First-principles data

Within r2SCAN+rVV10, Ag₂CuSbSe₄ (space group I-4, tetragonal) is found to have a D_calc of 5.86 g/cc, a ΔE vs. competing phases of 35 meV atom⁻¹ and an atomisation energy per atom of 3.15 eV per atom.

Within r²SCAN, Zr₂Co₁₇ (space group R-3m, rhombohedral) is found to have a volume per atom of 12.1 Å³/atom.

Within r²SCAN, the (100) KCdAsO₄ surface (space group Pnma, orthorhombic) is found to have an ionization potential (IP) of 5.74 eV.

ordered Mg₀.₂Zn₀.₈Se (space group I-4, tetragonal) was studied in r2SCAN+rVV10, where its volume per atom equals 23.1 Å³/atom.

Within r2SCAN+rVV10, a neutral missing Se atom (v_Se) in pyrite-type CdSe₂ is found to have a ΔM_tot per vacancy of 0.00 Bohr magnetons.

Within HSE06 with spin-orbit coupling, MgIn₂N₂ (space group R-3m, rhombohedral) is found to have a ΔEg (smallest vertical gap minus band gap, HSE06 with SOC) of 0.07 eV and a HSE06 energy gap without minus with spin-orbit interaction of 0.00 eV.

Within r²SCAN, the (11-21) LaMgTl surface (space group P-62m, hexagonal) is found to have a H adsorption energy (r2SCAN) of -0.91 eV, a S adsorption energy (r2SCAN) of -3.27 eV and a difference in adsorption energies (H minus S) at the r²SCAN level of 2.36 eV.

Ag3Sn (space group Pmmn) was studied in LDA, where its magnetization M equals 0.00 μB per atom.

Within r²SCAN, Cs₂NiO₂ (space group I4/mmm, tetragonal) is found to have a magnetization M of 0.00 μB per atom.

MnI₂ (space group P-3m1, trigonal) (scheme: MBD-FI, parts: layers) was studied in HSE06+MBD-FI (on r2SCAN+rVV10's structures), where its HSE06+MBD-FI exfoliation energy equals 10.6 meV Å⁻².

The (010) surface of LuMoO4 (space group P-1) was studied in r²SCAN, where its specific surface energy equals 0.99 J/m2.

In the lab, CuInTe2 (chalcopyrite, I-42d) shows a band gap of 0.95 eV (298 K). Within HSE, CuAu-ordered CuInTe₂ is found to have a calculated minimum direct band gap of 0.87 eV and a calculated band gap with SOC of 0.63 eV.

Within r2SCAN0, Cs₂₄Pr₇WO₂₄ (space group Cm, monoclinic) (remark: 4f levels left out) is found to have a calculated band gap of 1.40 eV.

Within GGA-PBEsol, CaTi63 (space group Fmm2) is found to have a D_calc of 4.69 g/cc, a ΔE vs. competing phases of 44 meV atom⁻¹ and a density of states at the Fermi level of 0.99 per eV per atom.

As measured, SrGeO3 (Pm-3m) has a band gap of 2.7 eV (cubic perovskite). Within HSEsol, cubic perovskite SrGeO₃ is found to have a calculated band gap of 2.36 eV.

Zr₇Pt₁₀H (space group Cmce, orthorhombic) (without spin polarization) was studied in r²SCAN, where its D_calc equals 13.85 g/cc, its atomisation energy per atom equals 6.60 eV per atom and its density of states at the Fermi level equals 0.557 per eV per atom.